crystal, space group, functional, remark, result, measured
SrPdO3, P6322, DFT (PBEsol), -, directional harmonic mean hole mass ⟨1/mh*⟩⁻¹ 2.467 m_0; GH 42.15 GPa; polycrystalline Young's modulus (Hill) 110.7 GPa; elastic constant C11 126.7 GPa; elastic constant C12 71.24 GPa, -
CsAu2Cl2I, P21/m, DFT (PBEsol), doubtful: two programs disagree under PBEsol, directional harmonic mean hole mass ⟨1/mh*⟩⁻¹ 1.546 m_0, -
HgIn4P4S, R3m, DFT (PBEsol), -, directional harmonic mean hole mass ⟨1/mh*⟩⁻¹ 0.111 m_0, -
CsNbO3, R3m, DFT (PBEsol), doubtful, directional harmonic mean hole mass ⟨1/mh*⟩⁻¹ 2.103 m_0, -
Sr4SeTeS2, Cmmm, HISS+SOC, -, directional harmonic mean hole mass ⟨1/mh*⟩⁻¹ 0.438 m_0; GH 29.95 GPa; polycrystalline Young's modulus (Hill) 73.70 GPa; maximum zone-centre phonon frequency ω_max of the modelled cell 203.5 1/cm; mixing energy relative to Sr4SeTe3 and Sr4SeS3 in the Cmmm structure 51.90 meV per atom; polycrystalline Poisson's ratio ν (Hill average) 0.230, -
Zn4Sb2IBr, I-4, DFT (PBEsol), -, directional harmonic mean hole mass ⟨1/mh*⟩⁻¹ 0.582 m_0; GH 13.46 GPa; polycrystalline Young's modulus (Hill) 35.66 GPa; elastic constant C11 43.26 GPa; elastic constant C12 30.36 GPa, -
Rb2TiF4Cl2, C2/m, DFT (r2SCAN), doubtful, directional harmonic mean hole mass ⟨1/mh*⟩⁻¹ 4.896 m_0, -
Sr2Sn4TeS5, C2, DFT (PBEsol), -, directional harmonic mean hole mass ⟨1/mh*⟩⁻¹ 0.139 m_0; maximum zone-centre phonon frequency ω_max of the modelled cell 228.0 1/cm, -
Te3SeO8, Ama2, PBEsol+D3(BJ), doubtful, directional harmonic mean hole mass ⟨1/mh*⟩⁻¹ 1.434 m_0, -
ScHOSe, P21/m, BLYP, -, directional harmonic mean hole mass ⟨1/mh*⟩⁻¹ 0.679 m_0, -
CdGa2S4, P-42m, N12, doubtful, directional harmonic mean hole mass ⟨1/mh*⟩⁻¹ 1.005 m_0, "CdGa2S4 (I-4): hole mass = 0.59 m_e (single crystal, 10 K, analysis of measured exciton spectra)"
Ga4TeSe2S, Cm, rVV10, -, directional harmonic mean hole mass ⟨1/mh*⟩⁻¹ 0.274 m_0; GH 17.08 GPa; polycrystalline Young's modulus (Hill) 42.97 GPa; maximum zone-centre phonon frequency ω_max of the modelled cell 290.9 1/cm; polycrystalline Poisson's ratio ν (Hill average) 0.258, -
NiSe6Br2, P-1, DFT (PBEsol), -, directional harmonic mean hole mass ⟨1/mh*⟩⁻¹ 1.349 m_0, -
PbBe4SSe4, I-4m2, EV93, doubtful, directional harmonic mean hole mass ⟨1/mh*⟩⁻¹ 0.497 m_0, -
HfPtSi, F-43m, DFT (PBEsol), -, directional harmonic mean hole mass ⟨1/mh*⟩⁻¹ 0.437 m_0; GH 71.41 GPa; polycrystalline Young's modulus (Hill) 188.8 GPa; elastic constant C11 248.5 GPa; elastic constant C12 141.5 GPa, -
Cd2HgZnS3Se, Pm, DFT (r2SCAN), -, directional harmonic mean hole mass ⟨1/mh*⟩⁻¹ 0.308 m_0; maximum zone-centre phonon frequency ω_max of the modelled cell 301.4 1/cm; mixing energy relative to Cd3ZnS3Se and Hg3ZnS3Se in the Pm structure 2.511 meV per atom, -
Zn2Hg4Se3S3, P1, DFT (r2SCAN), -, directional harmonic mean hole mass ⟨1/mh*⟩⁻¹ 0.113 m_0, -
BaTaNbO6, Cm, r²SCAN+rVV10, doubtful, directional harmonic mean hole mass ⟨1/mh*⟩⁻¹ 1.301 m_0, -
CsBeCl3, Cmc21, MS2, -, directional harmonic mean hole mass ⟨1/mh*⟩⁻¹ 2.411 m_0, -
Mg3HgS4, Cmmm, TPSS, doubtful, directional harmonic mean hole mass ⟨1/mh*⟩⁻¹ 0.477 m_0, -
Cs2Ag2Si3C, Pmm2, DFT (PBEsol), doubtful, directional harmonic mean hole mass ⟨1/mh*⟩⁻¹ 1.275 m_0, -
Mg3BN3, P63/m, DFT (r2SCAN), -, directional harmonic mean hole mass ⟨1/mh*⟩⁻¹ 1.912 m_0; ΔE relative to P63/mmc 23.88 meV per atom, -
ScAuO2, R-3m, vdW-DF2, -, directional harmonic mean hole mass ⟨1/mh*⟩⁻¹ 0.539 m_0; GH 44.04 GPa; polycrystalline Young's modulus (Hill) 118.2 GPa; elastic constant C11 193.9 GPa; elastic constant C12 62.91 GPa, -
SbP5, Cm, rev-vdW-DF2, doubtful: the gap is so narrow that the bands may be inverted, directional harmonic mean hole mass ⟨1/mh*⟩⁻¹ 0.286 m_0, -